Computed values

With HISS, we obtain for tantalum digermanide (P4/nmm, tetragonal) a calculated bandgap energy of 0.00 eV. When TaGe2 (phase not stated) is measured, the band gap is 0 eV (metallic, no gap).
With LDA, we obtain for GaP2 (Pa-3, cubic) (lattice fixed to that of SiP2) a calculated bandgap energy of 0.00 eV.
With HSE06, we obtain for Ca2HfS4 (I4/mmm, tetragonal) a calculated bandgap energy of 1.02 eV.
Calculations on KRb2BiF6 (R3, rhombohedral) with SCAN+rVV10 yield a calculated bandgap energy of 5.13 eV.
Calculations on Bi2Te2O7 (C2/m, monoclinic) (-2% uniaxial strain parallel to [100]) with DSH yield a calculated bandgap energy of 4.31 eV.
With HSE06, we obtain for Ti2PtAg (P4/mmm) a calculated bandgap energy of 0.00 eV.
With HISS, we obtain for Mo4Si2CN (P-3m1, trigonal) a calculated bandgap energy of 0.00 eV.
Calculations on CsKH2S2 (Pm, monoclinic) with r2SCAN+SOC yield a calculated bandgap energy of 3.49 eV.
With HSE06, we obtain for Ti3NbNi2 (Fmm2, orthorhombic) a calculated bandgap energy of 0.00 eV.
Calculations on ScIn3BN5 (R3m) with LDA yield a calculated bandgap energy of 0.39 eV.
With rev-vdW-DF2, we obtain for Sb2Se2Te (R3m, rhombohedral) (-0.5% uniaxial strain parallel to [0001]) a calculated bandgap energy of 0.29 eV.
With rVV10, we obtain for MoWSe3Te (P3m1, trigonal) a calculated bandgap energy of 0.71 eV.
Calculations on CdHe2HfF6 (Fm-3m) with DSH yield a calculated bandgap energy of 12.84 eV.
Calculations on bismuth tantalate (P2/c, monoclinic) with LDA yield a calculated bandgap energy of 2.71 eV. When BiTaO4 (P-1) is measured, the band gap is 2.77 eV (powder, UV-visible diffuse reflectance).
Calculations on CaIrRhO6 (P312) (on the lattice of BaIrRhO6) with HSE06 yield a calculated bandgap energy of 0.00 eV.
With r2SCAN+rVV10, we obtain for lithium indium telluride (P-3m1, trigonal) (+0.75% uniaxial strain parallel to [11-20]) a calculated bandgap energy of 0.45 eV. In the lab, unstrained LiInTe2 (tetragonal, I-42d) shows a band gap of 1.5 eV (direct).